- GaTaO4 (space group Cmmm, No. 65): QSGW calculated bandgap energy 4.70 eV [experiment: GaTaO4 (P2/c): band gap 4.61 eV (powder, diffuse reflectance)]
- LaRu2Al2 (space group I4/mmm, No. 139): PBEsol+DMFT maximum dynamically screened moment of a d shell in the paramagnetic state 0.064 Bohr magnetons, largest instantaneous d-electron local moment 1.414 Bohr magnetons, quasiparticle mass renormalisation 1.101
- ordered PbZnSe0.5S0.5Te (space group Pm, No. 6): r2SCAN (remark: without LO-TO splitting) highest phonon wavenumber at q = 0 (without LO–TO splitting) 279 1/cm
- ordered In0.2Al0.8As0.8Sb0.2 (space group I-4m2, No. 119): LAK ΔHf -0.46 eV per atom